First-principles data

At the r2SCAN level, Hf4 N1 (Cmce, orthorhombic) (at p = 7.5 GPa) shows an atomic volume of 17.5 Å³ per atom.

According to LDA, C2 Cr4 Ga1 Ni1 (P-6m2, hexagonal) has an atomic volume of 10.1 Å³ per atom.

According to HISS, MnAlB (C2/m) (+1.2% biaxial strain in the (001) plane) has an atomic volume of 10.1 Å³ per atom.

At the PBEsol level, Si1 V5 (Cmmm, orthorhombic) (+1% (001) biaxial strain) shows an atomic volume of 12.9 Å³ per atom.

At the MS1 level, Hf4BP3 (Pm-3m) (at 4.5 GPa) shows an atomic volume of 16.4 Å³ per atom.

According to PET-OMat-S+D3(BJ) (machine-learned potential), Cd5Zn2S6Se (R3m) has an atomic volume of 24.0 Å³ per atom.

According to r2SCAN, K3 Se1 Ta1 Te3 (R3m, rhombohedral) has an atomic volume of 38.1 Å³ per atom.

According to r²SCAN+D4, Al5 As4 Ga3 N4 (Cm, monoclinic) has an atomic volume of 16.5 Å³ per atom.

At the PET-OMat-S (machine-learned potential) level, Cu1 In1 O6 Sn2 (R3, rhombohedral) (-3% [0001] uniaxial strain) shows an atomic volume of 12.7 Å³ per atom.

According to rev-vdW-DF2, Nb1 Se6 Sn2 (C2/m, monoclinic) has an atomic volume of 25.4 Å³ per atom.

At the HSE06 level, As2 La4 Sb1 Te1 (P2/m, monoclinic) shows an atomic volume of 31.7 Å³ per atom.

As measured, BaPuO3 (Pnma) has a volume of 16.84 Å³/atom (diffraction). At the PBEsol level, cubic perovskite barium plutonate shows an atomic volume of 16.4 Å³ per atom.